Simulation summary

PBEsol predicts that Hf$_3$MoN$_6$WZr [R3] (+1.2% biaxial strain in the (0001) plane) has a volume of 11 Å³/atom.
PBE gives O$_2$Si [C2] (+2% biaxial strain in the (001) plane) a volume of 18 Å³/atom. In the lab, unstrained O2Si (P3221) shows a volume of 12.56 Å³/atom (diffraction).
PBE predicts that O$_8$Ti$_3$Zr [P$\bar{4}$m2] (-3% uniaxial strain along [001]) has a computed band gap of 2.0 eV.
r2SCAN predicts that TiTa7Al2C6 [P3m1] (-1.5% biaxial strain in the (0001) plane, other dimensions held) has a mean distance to the nearest neighbour of 2.247 Å, a shortest distance from C to its first shell of neighbours of 2.098 Å and a longest distance from C to its first shell of neighbours of 2.230 Å.
PBE predicts that Ba$_2$Se$_3$Sn$_2$Te$_3$ [P$\bar{6}$m2] (at 2 GPa) (remark: doubtful) has a density of states within about 0.2 eV of the Fermi level of 0.359 states/eV per atom.
PBE gives CaClH [P6$_3$/mmc] a volume of 18 Å³/atom. When CaClH (P4/nmm) is measured, the volume is 16.96 Å³/atom (diffraction).
PBE+D3(BJ) gives S$_2$Ti [P$\bar{3}$m1] a density of states within about 0.2 eV of the Fermi level of 0.178 states/eV per atom and a mean Fermi velocity of 3.330 10⁵ m/s.
PBE+D3 predicts that In2GaAlSe6 [P-6m2] has an energy of formation of -0.5 eV/atom.